Calculated properties

compound; symmetry; system; lab value; theory; remark; result
triclinic MgCd2ZnTe3Se; #1; -; -; MACE-MPA-0 (machine-learned potential); -; volume 32.5 Å³/atom
SrRh2; Fd-3m; -; -; r2SCAN+rVV10; -; density of states within about 0.4 eV of the Fermi level 1.080 states/eV per atom
trigonal Au2Cu(0001) slab; #164; 19.9 Å slab; -; WC; -; density of states within about 0.2 eV of the Fermi level 0.293 states/eV per atom
orthorhombic Cu2NiSn; #63; -; Cu2NiSn (alloy, Fm-3m): formation enthalpy = -56.39 kJ/mol, or -0.1461 eV/atom (298 K, tin solution drop calorimetry); DFT-PBE; -; formation energy -0.06 eV/atom
CuCrF4; Cmmm; -; -; DFT-PBE; -; "density of states within about 0.2 eV of the Fermi level 0.378 states/eV per atom; spin polarisation near the Fermi level 99.01 %; largest spin moment on one atom 2.548 μB"
trigonal ScInAlN3; #156; substitutional oxygen on the nitrogen site (O_N) (next to 3 Al and 3 Sc), substitution level 1/12; -; RPBE; -; "calculated widest gap near the Fermi level 1.869 eV; calculated gap between filled and empty levels 0.000 eV"
RbKBrI; P4/mmm; (110) surface, 14.1 Å film; -; HSE03; -; ionization energy 6.39 eV
rhombohedral Hf2Zr2CN3; #166; neutral antisite hafnium on the zirconium sublattice (Hf_Zr), vs. pure elements, 32 atoms/cell; -; DFT-PBE; -; formation energy -0.08 eV
orthorhombic PtNiAl2(110) slab; #47; 6.4 Å slab; -; DFT-PBE; -; surface energy 1.25 J/m2
trigonal Nb2WCN2; #156; substitutional phosphorus on the nitrogen site (P_N) (next to 6 Nb), substitution level 1/8; -; DFT-PBE; doubtful: it includes the strain energy of another functional's geometry; substitution energy 2.60 eV
orthorhombic Ti3Mo5N8; #25; -; -; DFT-r2SCAN; -; "lattice constant a 2.863 Å; lattice constant b 11.17 Å; lattice constant c 4.944 Å"
orthorhombic MgHfTiO5; #38; -; -; DFT-r2SCAN; -; formation energy -3.48 eV/atom